Computed values

Crystal & Space group & Case & Theory & Result & expt. \\
\hline
zinc silicon nitride & #166 & +3% [1-100] uniaxial strain & PBEsol & atomic volume 9 Å³/atom & - \\
CsK2Bi & Fm-3m & - & WC & E_form -0.4 eV/atom & - \\
ordered In0.5Al0.5Sb & #115 & - & PET-OMAD-S (machine-learned potential) & average lattice thermal conductivity at 300 K 13.08 W/(m·K); lattice thermal conductivity perpendicular to the c axis at 300 K 13.95 W/(m·K); κL,c(300 K) 11.34 W/(m·K); directionally averaged lattice thermal conductivity at 300 K without isotope scattering 13.15 W/(m·K) & - \\
TiSiC2 & #115 & - & PBE & E_form -0.1 eV/atom & - \\
ordered Sc0.5In0.5N & #115 & under biaxial strain of -0.5% in the (001) plane & PBEsol & bulk modulus B 143 GPa & - \\
ordered YSc0.5In0.5N2 & #166 & - & PBEsol & harmonic mean of the directional hole effective masses 0.538 m_0; Voigt–Reuss–Hill shear modulus 108.6 GPa; E_Hill 271.5 GPa; elastic stiffness coefficient c11 347.5 GPa; elastic stiffness coefficient c12 106.4 GPa & - \\
body-centered cubic potassium metal & - & -2% [110] uniaxial strain & r²SCAN & atomic volume 77 Å³/atom & unstrained K (Im-3m): volume = 71.77 Å³/atom (66 K, diffraction) \\
aluminum & - & -0.5% [110] uniaxial strain & PET-MAD-S 1.6 (machine-learned potential) & atomic volume 16 Å³/atom & unstrained Al (Fm-3m): volume = 16.60 Å³/atom (diffraction) \\